First-principles data

formula	space group	case	method	remark	result	lab value
film of tetragonal NbRu(110) on orthorhombic Pb2OClF(010)	-	-	r2SCAN+rVV10	-	minimum interfacial distance 2.43 Å; dipole-induced potential shift at the interface 0.109 eV	-
In0.1875Ga0.8125As0.625P0.375/GaAs, strained to GaAs (001)	-	-	HSE06 + SOC	-	conduction band lineup (GaAs measured from In0.1875Ga0.8125As0.625P0.375) -0.0229 eV; valence band lineup (In0.1875Ga0.8125As0.625P0.375 measured from GaAs) -0.134 eV; calculated E_g(In0.1875Ga0.8125As0.625P0.375) 1.46 eV; calculated E_g(GaAs) 1.30 eV	-
orthorhombic SrZrO3	Pnma	-	r²SCAN	-	formation energy per atom -3.6 eV atom⁻¹	formation enthalpy -422.6 kcal/mol, or -3.665 eV/atom (298 K)
rhombohedral MgPSe3(0001) contacted by orthorhombic WP2(021)	-	-	r2SCAN+rVV10 with HSE06 band edges	this method failed a lab check: a barrier's change between two metals on one substrate	Schottky barrier height for electrons 1.59 eV; Schottky barrier height for holes 1.42 eV	-
single-layer WSe2 on a Pt(110) electrode	-	-	r2SCAN+rVV10	-	rigid work of separation 1.52 J/m²; interlayer distance 2.32 Å; contact work function 5.36 eV; vacuum level change (sheet-covered minus bare surface) -0.910 eV	-
cubic Ca3SnO(110)/cubic LaAlO3(110) heterojunction	-	-	r2SCAN+rVV10 with HSE06 band edges	-	valence band lineup (Ca3SnO measured from LaAlO3) 5.17 eV; conduction band lineup (Ca3SnO measured from LaAlO3) 0.547 eV	-
film of tetragonal TlInSe2(110) on cubic Si(111)	-	-	r2SCAN+rVV10	-	minimum interfacial distance 2.50 Å	-
film of cubic ZrO2(111) on hexagonal GaN(10-10)	-	-	r2SCAN+rVV10	-	work per unit area to separate the interface into two free surfaces 1.58 J/m²; minimum interfacial distance 1.93 Å; dipole-induced potential shift at the interface -0.163 eV	-
CdMgTe (31.25% Cd)/InAlSb (81.25% In), strained to Cd0.3125Mg0.6875Te (110)	-	-	HSE06 + SOC	-	valence band lineup (Cd0.3125Mg0.6875Te measured from In0.8125Al0.1875Sb) -1.19 eV; calculated E_g(Cd0.3125Mg0.6875Te) 2.36 eV; calculated E_g(In0.8125Al0.1875Sb) 0.382 eV	-
hexagonal YCuO2(10-10)/cubic Si(100) heterojunction	-	-	r2SCAN+rVV10 with HSE06 band edges	-	valence band lineup (YCuO2 measured from Si) -1.67 eV; conduction band lineup (YCuO2 measured from Si) 1.14 eV	-
P63/mmc Ti2GaN(0001) on R-3 CaPdF6(01-12)	-	-	r2SCAN+rVV10 with HSE06 band edges	this method failed a lab check: a barrier's change between two metals on one substrate	Schottky barrier height for electrons 1.25 eV; Schottky barrier height for holes 3.18 eV	-
P-62m TaN(10-11) on I-43d Bi4Si3O12(100)	-	-	r2SCAN+rVV10 with HSE06 band edges	this method failed a lab check: a barrier's change between two metals on one substrate	Schottky barrier height for electrons 2.24 eV; Schottky barrier height for holes 2.59 eV	-
film of orthorhombic GeS(100) on rhombohedral Sb2Te3(0001)	-	-	r2SCAN+rVV10	-	work per unit area to separate the interface into two free surfaces 0.332 J/m²; minimum interfacial distance 3.58 Å; dipole-induced potential shift at the interface 0.00449 eV	-
triclinic HfZrO4(001) [baddeleyite (001)] contacted by hexagonal MoP(10-10)	-	-	r2SCAN+rVV10 with HSE06 band edges	this method failed a lab check: a barrier's change between two metals on one substrate	Schottky barrier height for electrons 1.97 eV; Schottky barrier height for holes 3.40 eV	-
AgNbO3/SrSnO3, strained to AgNbO3 (001)	-	-	a dielectric-dependent hybrid + SOC	this method failed a lab check: barrier for electrons	conduction band lineup (SrSnO3 measured from AgNbO3) 0.929 eV	-
cubic SiC2N4(110)/cubic AlP(110) heterojunction	-	-	r2SCAN+rVV10 with HSE06 band edges	-	valence band lineup (SiC2N4 measured from AlP) -1.38 eV; conduction band lineup (SiC2N4 measured from AlP) 1.91 eV	-
Tl(0001) on MoN(10−10) (δ-MoN structure)	-	-	r2SCAN+rVV10	-	reversible work per unit area to separate the interface into two free surfaces 1.11 J/m²; adhesion work (no more than twice the surface energy of the metal) 0.938 J/m²; contact angle 0 degrees; interfacial distance 2.33 Å	-
film of tetragonal TiAl3(001) on cubic Cu3NbS4(100)	-	-	r2SCAN+rVV10	this method failed a lab check: work of separation	work per unit area to separate the interface into two free surfaces 1.62 J/m²	-
film of tetragonal LaSF(001) on rhombohedral KLaS2(10-14)	-	-	r2SCAN+rVV10	-	work per unit area to separate the interface into two free surfaces 0.357 J/m²; minimum interfacial distance 3.06 Å; dipole-induced potential shift at the interface 0.686 eV	-
a-Nd0.6Hf0.4O1.7/4H-SiC stack	-	-	r2SCAN with hybrid band edges	a learned potential made the glass; 4f levels left out	valence-edge offset (barrier for holes) 2.32 eV	-
monoclinic Y2Si2O7(110) contacted by cubic RuAl(100), fit 2	-	-	r2SCAN+rVV10 with HSE06 band edges	this method failed a lab check: a barrier's change between two metals on one substrate	Schottky barrier height for electrons 2.44 eV; Schottky barrier height for holes 4.18 eV	-
In0.125Al0.5625Ga0.3125P/AlAs on GaAs(001)	-	-	HSE06 + SOC	-	conduction band lineup (AlAs measured from In0.125Al0.5625Ga0.3125P) 0.175 eV; valence band lineup (In0.125Al0.5625Ga0.3125P measured from AlAs) -0.119 eV; calculated E_g(In0.125Al0.5625Ga0.3125P) 1.92 eV; calculated E_g(AlAs) 1.97 eV	-
film of hexagonal V2AlC(0001) on orthorhombic LaYO3(110)	-	-	r2SCAN+rVV10	this method failed a lab check: work of separation	work per unit area to separate the interface into two free surfaces 1.86 J/m²	-
GaP	-	(110)-oriented surface	r2SCAN+rVV10	-	ionization potential (IP) 5.5 eV	ionisation energy 6.01 eV ((110) face)